r²SCAN + SOC gives PbBeGeO4 (Cm, no. 8) a hole-band spin splitting of 21 meV, a conduction-band spin splitting of 280 meV and a spin-splitting coefficient α for conduction electrons of 0.89 eV Å. r²SCAN+rVV10 predicts that KTaBr6 (F-43m) has a ⟨V_Bader⟩(K) of 23.3 Å³, a ⟨V_Bader⟩(Ta) of 12.0 Å³ and a ⟨V_Bader⟩(Br) of 37.4 Å³. DFT (r2SCAN) predicts that Ti2NiPd9 (P4/mmm, no. 123) has an abs(C_Q) for Ni of 9.26 MHz and a highest ν_NQR(Ni) of 5.07 MHz. r²SCAN + SOC gives wurtz-stannite AgCd2GaS4 a r2SCAN+SOC band gap of 1.58 eV. Experiment gives AgCd2GaS4 (Pmn21) a band gap of 2.15 eV (300 K). DFT (r2SCAN) gives EuIrTlH6 (F-43m, no. 216) a minimum iridium–hydrogen bond distance d_min of 1.68 angstrom, a minimum europium–hydrogen bond distance d_min of 2.75 angstrom and a minimum thallium–hydrogen bond distance d_min of 2.75 angstrom. DFT (r2SCAN) predicts that GdMoC2 (Pnma, no. 62) has a bare plasma frequency ω_pl of 2.89 eV, an rms electron group velocity at E_F of 3.70 ×10⁵ m/s, a product of resistivity and mean free path of 24.0 ×10⁻¹⁶ Ω m², a lowest Drude plasma frequency of 2.50 eV, a maximum plasma frequency of 3.40 eV and a resistivity–mean free path product along the best axis of 18.7 ×10⁻¹⁶ Ω m². DFT (r2SCAN) predicts that YPt7Sb2 (I4/mmm, no. 139) has a Re(ε) at 633 nm of 1.3 and an Im(ε) at 633 nm of 24. hybrid DFT (HSE06) predicts that CsCuPaTe3 (Cmcm, no. 63) has a theoretical energy gap of 1.67 eV. r²SCAN+rVV10 predicts that C5H4INO (P21/c, no. 14) has a volume per atom of 12.8 Å3/atom. In the lab, it shows a volume of 13.63 Å³/atom (295 K, diffraction). hybrid DFT (HSE06) predicts that CSO3ClF3 (P21/c) has a theoretical E_g (direct) of 6.62 eV and a theoretical E_g^SOC of 6.61 eV. DFT (r2SCAN) predicts that Ce6B2C3Br3 (P2/m, no. 10) has a formation energy per atom of -1.04 eV atom⁻¹. DFT (r2SCAN) predicts that Y3Ag4MnS8 (C2/m, no. 12) has a C46 of 7.8 GPa. r²SCAN+rVV10 predicts that Ba2Bi2S5 (C2/m, no. 12) has a theoretical energy gap of 1.65 eV. r²SCAN+U gives Co2Pd2O7 (Fd-3m) a K_0 of 179 GPa. DFT (r2SCAN) predicts that Rh2IrPt2 (Immm) has an avg. Bader charge (Rh) of 0.17 e, an avg. Bader charge (Ir) of -0.04 e and an avg. Bader charge (Pt) of -0.15 e. DFT (r2SCAN) predicts that Sr2NiSi3 (Fmmm, no. 69) has a C44 of 38.7 GPa, a C55 of 59.5 GPa and a C66 of 38.0 GPa.